Calculated properties

Br2 H1 Mg1 Na1 (space group Pmmm), at p = 1 GPa
functional: DFT-PBE
theoretical band gap: 3.77 eV

TaMo (space group Cmmm)
functional: DFT (LDA)
density of states within about 0.2 eV of the Fermi level: 0.626 states/eV per atom
mean Fermi velocity: 7.393 10⁵ m/s

Au1 Pd1 (space group R-3m)
functional: EAM (force field)
remark: without LO-TO splitting
highest zone-center phonon: 168 cm⁻¹

Cr2AlGaO6 (space group R3)
functional: DFT (LDA)
remark: not the ground state
largest spin moment on one atom: 2.368 μB

Sr (strontium) (space group Fm-3m)
functional: rev-vdW-DF2
volume: 54.4 Å³ per atom
measured: volume = 56.32 Å³/atom (diffraction)

Nb1 S1 Se1 (space group P-3m1)
functional: PET-OMat-S (machine-learned potential)
remark: doubtful: it includes the strain energy of another functional's geometry
energy relative to the P3m1 order: 5.166 meV/atom

HfZrO4 (space group Pc), +1% biaxial strain in the (010) plane, other dimensions held
functional: DFT-PBEsol
remark: without LO-TO splitting
highest zone-center phonon: 734 cm⁻¹

Al10 Cu1 Ta1 (space group R-3)
functional: DFT-PBEsol
volume: 15.7 Å³ per atom

Pd3 Pt1 Si4 (space group R3)
functional: MACE-MPA-0 (machine-learned potential)
volume: 14.3 Å³ per atom

Cd1 Ge1 O4 Zn1 (space group Imma), in the unit cell of CdZnSnO4
functional: HSE06@PBE
theoretical smallest direct gap: 1.891 eV

Cu1 O2 Sn1, 2D sheet, uniaxially strained in-plane by +4.5%, normal to a shortest lattice vector
functional: DFT-PBEsol
energy relative to the unstrained cell: 8.291 meV/atom
uniaxial stress, positive in tension: 1.959 N/m

Al2 Ca1 Hf1 O6 (space group P4/mmm)
functional: r2SCAN+rVV10
volume: 9.6 Å³ per atom

Cd1 O2 Sn1 (space group P2_1/m)
functional: DFT-r2SCAN
remark: doubtful: it includes the strain energy of another functional's geometry
formation energy: -1.27 eV per atom

Co1 Fe9 Pd2 (space group P4/mmm)
functional: AM05
density of states within about 0.4 eV of the Fermi level: 0.845 states/eV per atom
spin polarisation near the Fermi level: -51.57 %
largest spin moment on one atom: 2.811 μB

Mo2 N3 Ti1 (space group P-6m2)
functional: MACE-MPA-0 (machine-learned potential)
elastic constant C44: 156.2 GPa
Poisson's ratio (Hill average): 0.293
longitudinal speed of sound in a polycrystal: 8.723 km/s
transverse speed of sound in a polycrystal: 4.720 km/s
elastic Debye temperature: 729.3 K

As2 Mg4 Te1 (space group P4/mmm), in the unit cell of Mg4As2Se
functional: DFT-PBEsol
density of states within about 0.2 eV of the Fermi level: 0.472 states/eV per atom

Al1 B1 N1 P1 (space group P3m1), at p = 5 GPa
functional: SCAN
theoretical smallest direct gap: 1.829 eV

Co1 F6 Ti1 (space group Fm-3m), biaxially strained by -1.5% in the (001) plane
functional: AM05
remark: not the ground state
density of states within about 0.2 eV of the Fermi level: 0.802 states/eV per atom
spin polarisation near the Fermi level: -100 %
largest spin moment on one atom: 2.712 μB

Na2NiF6 (space group Fm-3m)
functional: DFT-PBE
formation energy: -2.10 eV per atom

Al3 N8 P3 (space group P-6), in the unit cell of Al3V3N8
functional: DFT (LDA)
mean distance to the nearest neighbour: 1.712 Å
mean distance from the P site to its 4 nearest neighbours: 1.738 Å

Hf1 Zn3 (space group P6_3/mmc)
functional: DFT-PBE
density of states within about 0.2 eV of the Fermi level: 0.410 states/eV per atom

Cd1 Pb1 S1 Se1 (space group Pmm2)
functional: DFT (LDA)
remark: doubtful
hole mass (harmonic mean over directions): 0.646 m_e

fcc tantalum metal
functional: DFT-PBEsol
volume: 18.1 Å³ per atom
measured: Ta (P-421m): volume = 18.44 Å³/atom (295 K, diffraction)

Ga1 Gd1 Rh1 (space group Pnma)
functional: PBE+U
lattice constant a: 6.923 Å
lattice constant b: 4.341 Å
lattice constant c: 7.847 Å

ordered Hf1.5Ti1.5N2O3 (space group Cm), biaxially strained by +1.2% in the (001) plane
functional: SevenNet-l3i5+D3(BJ) (machine-learned potential)
volume: 12.9 Å³ per atom

WO3 (space group P-421m), +2% biaxial strain in the (001) plane
functional: DFT (LDA)
theoretical smallest direct gap: 1.453 eV
measured: unstrained WO3 (P21/c): smallest direct gap = 3.5 eV (direct optical gap, photoelectrochemical)

Li1 S6 Sb1 Ti2 (space group R3)
functional: SevenNet-l3i5 (machine-learned potential)
bulk modulus: 50 GPa

ordered PbSnI3.5Br0.5, 2D sheet, both in-plane lattice constants changed by +1%
functional: DFT-r2SCAN
theoretical band gap: 2.38 eV

manganese(II) titanate-II, biaxially strained by -0.75% in the (0001) plane
functional: MACE-MPA-0 (machine-learned potential)
volume: 11.4 Å³ per atom
measured: unstrained MnTiO3 (R-3): volume = 10.89 Å³/atom (diffraction)

BN, sheet
functional: DFT-PBE
remark: doubtful
electron effective mass: 0.95 electron masses

O6 Pb1 Sr1 Ti2 (space group P4/mmm), P4/mmm-type order, 67% pairs of dissimilar atoms
functional: DFT-HSE06
theoretical band gap: 2.72 eV
measured: Pb0.5Sr0.5TiO3 (alloy): optical gap = 3.55 eV (film)

Bi2 Br1 Dy1 O4 (space group P4/mmm)
functional: rSCAN
magnetic moment: 0.62 μB per atom